Simulation summary

Q: What does mBEEF give for RbLi2SbBr6 (space group R-3) (+0.8% biaxial strain in the (0001) plane)?
A: The mean atomic volume is 34.9 Å3/atom.

Q: What does PBEsol give for Mn3FeNi2 (space group P4/mmm)?
A: The a-axis lattice constant is 2.849 angstrom, the cell length c is 8.439 angstrom, the density ρ is 8.194 g cm⁻³, the mean distance to the closest neighbouring atom is 2.449 angstrom and the avg. distance from Fe to its 8 NNs is 2.428 angstrom.

Task: estimate the LDA result for Zr2AgIn (space group Pmmm).
Answer: density of states within about 0.2 eV of the Fermi energy 0.837 states/eV per atom and average band velocity magnitude at E_F 4.484 10⁵ m/s

Task: estimate the PBEsol result for CaMg2CdO4 (space group Cmmm, No. 65) (-3% biaxial strain in the (001) plane).
Answer: mean atomic volume 11.1 Å3/atom

Q: What does r2SCAN give for tetragonal BaO2 (-1% uniaxial strain along [100]) (remark: doubtful: two programs disagree under PBEsol)?
A: The cell length c is 6.867 angstrom.
Experiment gives unstrained BaO2 (I4/mmm) a = 3.802, c = 6.779 Å (diffraction).

Q: What does r2SCAN give for CaSb2ZrO6 (space group R3, No. 146) (remark: doubtful)?
A: The directionally averaged hole effective mass (harmonic mean) is 2.407 m0, the G_VRH is 23.58 GPa, the E_Hill is 63.01 GPa, the elastic constant C11 is 135.8 GPa and the elastic constant C12 is 80.04 GPa.

Task: estimate the r2SCAN result for MnCo2Ni2 (space group C2/m, No. 12) (remark: doubtful).
Answer: Debye temperature from elastic wave velocities 420.3 K

Q: What does PBEsol give for Ti6O (space group P-31m, No. 162) (+3.6% uniaxial strain along [0001])?
A: The lowest q = 0 optical phonon frequency ν_opt (minus sign if imaginary) is 136.3 1/cm.

Q: What does r²SCAN+rVV10+SOC give for TaRh2Al (space group P4/mmm, No. 123) (on the lattice of WRh2Al)?
A: The density of states within about 0.2 eV of the Fermi energy is 0.435 states/eV per atom and the average band velocity magnitude at E_F is 6.705 10⁵ m/s.

Q: What does PET-OMat-S (machine-learned potential) give for Ta2AlB (space group P63/mmc)?
A: The mean atomic volume is 15.3 Å3/atom.

Q: What does PBEsol give for Cs2NaCdF6 (space group Fm-3m) (+3.6% biaxial strain in the (001) plane, other dimensions held) (remark: without LO-TO splitting)?
A: The highest optical phonon frequency at Γ is 377 1/cm.

Task: estimate the rVV10 result for ordered CuBr1.5Cl0.5 (space group Pm, No. 6) (on the lattice of Ag2Br3Cl).
Answer: lowest q = 0 optical phonon frequency ν_opt (minus sign if imaginary) 36.70 1/cm